| Crystal | Space group | System | lab value | Functional | Remark | Result |
|---|---|---|---|---|---|---|
| trigonal NaGe$_2$ | #164 | - | - | PET-OMAD-S (machine-learned potential) | - | elastic constant C44 10.48 GPa; Poisson's ratio (Hill average) 0.290; longitudinal speed of sound in a polycrystal 3.615 km/s; transverse speed of sound in a polycrystal 1.966 km/s; elastic Debye temperature 228.2 K |
| trigonal NiCoRu$_2$ | #156 | - | - | MACE-MPA-0 (machine-learned potential) | - | elastic constant C44 103.7 GPa; Poisson's ratio (Hill average) 0.271; longitudinal speed of sound in a polycrystal 6.123 km/s; transverse speed of sound in a polycrystal 3.431 km/s; elastic Debye temperature 488.1 K |
| rhombohedral VScC$_2$ | #166 | - | - | PET-MAD-S 1.6 (machine-learned potential) | - | elastic constant C44 182.5 GPa; Poisson's ratio (Hill average) 0.199; longitudinal speed of sound in a polycrystal 9.755 km/s; transverse speed of sound in a polycrystal 5.982 km/s; elastic Debye temperature 898.0 K |
| WMoAl10 | P312 | - | - | EAM (force field) | - | elastic constant C44 14.48 GPa |
| trigonal PtPb$_4$C$_4$Sn | #156 | - | - | PET-OMat-S (machine-learned potential) | - | elastic constant C44 3.11 GPa; Poisson's ratio (Hill average) 0.389 |
| In2GaAlO6 | No. 146 | - | - | SevenNet-0 (machine-learned potential) | - | elastic constant C44 57.48 GPa; Poisson's ratio (Hill average) 0.310; longitudinal speed of sound in a polycrystal 6.236 km/s; transverse speed of sound in a polycrystal 3.271 km/s; elastic Debye temperature 488.9 K |
| tetragonal IrCo$_2$Si$_6$ | #139 | - | - | SevenNet-0 (machine-learned potential) | - | elastic constant C44 30.53 GPa |
| trigonal SnSi$_5$ | #156 | - | - | DFT-LDA | - | elastic constant C44 48.61 GPa; Poisson's ratio (Hill average) 0.243; Vickers hardness (empirical estimate) 7.788 GPa; longitudinal speed of sound in a polycrystal 6.757 km/s; transverse speed of sound in a polycrystal 3.935 km/s; elastic Debye temperature 467.2 K |
| beta-Si$_3$N$_4$ | - | P63 starting geometry | C44 124 GPa (β, whiskers) | non-SCC DFTB (tight binding) | - | elastic constant C44 87.17 GPa; energy relative to the P63/m structure 0.00 meV/atom |
| YSc2N3 | P-3m1 | - | - | DFT (PBE) | doubtful | elastic constant C44 135.2 GPa; Poisson's ratio (Hill average) 0.199; longitudinal speed of sound in a polycrystal 8.665 km/s; transverse speed of sound in a polycrystal 5.311 km/s; elastic Debye temperature 751.1 K |
| cubic ZrSi | #225 | - | - | DFT (PBEsol) | - | elastic constant C44 21.54 GPa |
| tetragonal Al$_9$CuAgIr | #99 | - | - | MACE-MPA-0 (machine-learned potential) | - | elastic constant C44 10.02 GPa; Poisson's ratio (Hill average) 0.421; longitudinal speed of sound in a polycrystal 4.799 km/s; transverse speed of sound in a polycrystal 1.772 km/s; elastic Debye temperature 241.6 K |
| rhombohedral Ni$_3$Co$_3$Fe$_2$ | #166 | - | - | SevenNet-0 (machine-learned potential) | - | elastic constant C44 39.45 GPa |
| trigonal Al$_3$In$_3$N$_5$P | #156 | - | - | PET-OMAD-S (machine-learned potential) | - | elastic constant C44 17.84 GPa; Poisson's ratio (Hill average) 0.412; Vickers hardness (empirical estimate) 3.760 GPa; longitudinal speed of sound in a polycrystal 5.663 km/s; transverse speed of sound in a polycrystal 2.190 km/s; elastic Debye temperature 306.5 K |
| cubic Pt | #225 | - | C44 73.4 GPa (single crystal, 300 K, inelastic X-ray scattering) | DFT (PBEsol) | - | elastic constant C44 78.95 GPa |
| rhombohedral Hg$_2$AsI | #160 | - | - | SevenNet-0 (machine-learned potential) | - | elastic constant C44 1.47 GPa |
| body-centered cubic Mo | - | - | C44 110 GPa (single crystal, 293 K, ultrasonic) | DFT (PBE) | - | elastic constant C44 102.4 GPa |
| hexagonal Mo$_3$WS$_8$ | #187 | - | - | PET-OMAD-S+D3(BJ) (machine-learned potential) | - | elastic constant C44 26.27 GPa; Poisson's ratio (Hill average) 0.237 |
| cubic AgS | #216 | - | - | DFT (PBEsol) | - | elastic constant C44 8.67 GPa; Poisson's ratio (Hill average) 0.468; longitudinal speed of sound in a polycrystal 3.845 km/s; transverse speed of sound in a polycrystal 0.940 km/s; elastic Debye temperature 114.5 K |
| ZrCuGa2 | P4/nmm | - | - | PET-MAD-S 1.6 (machine-learned potential) | - | elastic constant C44 49.27 GPa |
| In5P3As2 | R3m | - | - | GFN1-xTB (tight binding) | - | elastic constant C44 15.71 GPa; Poisson's ratio (Hill average) 0.359; Vickers hardness (empirical estimate) 2.871 GPa; longitudinal speed of sound in a polycrystal 4.160 km/s; transverse speed of sound in a polycrystal 1.950 km/s; elastic Debye temperature 217.5 K |
| hexagonal BP | #194 | - | BP (F-43m): Poisson's ratio 0.19 | rev-vdW-DF2 | - | elastic constant C44 7.78 GPa; Poisson's ratio (Hill average) 0.227 |
| rhombohedral HfAl$_2$BaO$_6$ | #146 | - | - | PET-OMat-S (machine-learned potential) | - | elastic constant C44 57.76 GPa; Poisson's ratio (Hill average) 0.251; longitudinal speed of sound in a polycrystal 6.146 km/s; transverse speed of sound in a polycrystal 3.544 km/s; elastic Debye temperature 518.5 K |
| Sr2LaRuO6 | R-3 | - | - | MACE-MPA-0 (machine-learned potential) | - | elastic constant C44 30.23 GPa |
| tetragonal GaScN$_2$ | #123 | - | - | DFT (PBEsol) | - | elastic constant C44 154.6 GPa |
| tetragonal TaTe$_4$ | #124 | - | - | DFT (PBE) | - | elastic constant C44 12.15 GPa; Poisson's ratio (Hill average) 0.246; longitudinal speed of sound in a polycrystal 2.821 km/s; transverse speed of sound in a polycrystal 1.637 km/s; elastic Debye temperature 173.0 K |
| rhombohedral Ge$_5$SiN$_8$ | #166 | - | - | PET-OMat-S+D3(BJ) (machine-learned potential) | - | elastic constant C44 161.1 GPa |
| L12 Rh$_3$Nb | - | - | - | DFT (PBEsol) | - | elastic constant C44 201.7 GPa; Poisson's ratio (Hill average) 0.256; longitudinal speed of sound in a polycrystal 6.544 km/s; transverse speed of sound in a polycrystal 3.747 km/s; elastic Debye temperature 511.7 K |
| tetragonal CoRuMo$_2$ | #123 | - | - | MACE-MPA-0 (machine-learned potential) | - | elastic constant C44 118.6 GPa; Poisson's ratio (Hill average) 0.329; longitudinal speed of sound in a polycrystal 6.057 km/s; transverse speed of sound in a polycrystal 3.058 km/s; elastic Debye temperature 423.6 K |
| tetragonal Cu$_2$MgGeTe$_4$ | #82 | - | - | PET-MAD-S 1.6 (machine-learned potential) | - | elastic constant C44 26.67 GPa; Poisson's ratio (Hill average) 0.327; longitudinal speed of sound in a polycrystal 3.707 km/s; transverse speed of sound in a polycrystal 1.880 km/s; elastic Debye temperature 205.5 K |
| BaCaTi2O6 | No. 99 | - | - | MACE-MPA-0 (machine-learned potential) | - | elastic constant C44 46.37 GPa; Poisson's ratio (Hill average) 0.251; longitudinal speed of sound in a polycrystal 5.544 km/s; transverse speed of sound in a polycrystal 3.195 km/s; elastic Debye temperature 450.5 K |
| Ta3WMo3 | R3m | - | - | PET-OMat-S (machine-learned potential) | - | elastic constant C44 94.64 GPa; Poisson's ratio (Hill average) 0.342; longitudinal speed of sound in a polycrystal 4.895 km/s; transverse speed of sound in a polycrystal 2.400 km/s; elastic Debye temperature 313.6 K |